Experiment gives TiZn3 (Pm-3m) a volume of 15.20 Å³/atom (diffraction). We ran DFT-PBEsol on hexagonal TiZn<sub>3</sub> [P6<sub>3</sub>/mmc] and found that its volume is 14.2 Å³/atom. When hexagonal ZrGe [P6<sub>3</sub>/mmc] is calculated with DFT (LDA), the volume is 20.2 Å³/atom.